First-principles data

crystal	symmetry	functional	cell volume per atom [Å3/atom]	lab value
CoNiSi	F-43m	DFT-PBEsol	12	-
cubic lead hafnate	-	CHGNet 0.3.0 (machine-learned potential)	14	PbHfO3 (Pbam): volume 13.97 Å³/atom (diffraction)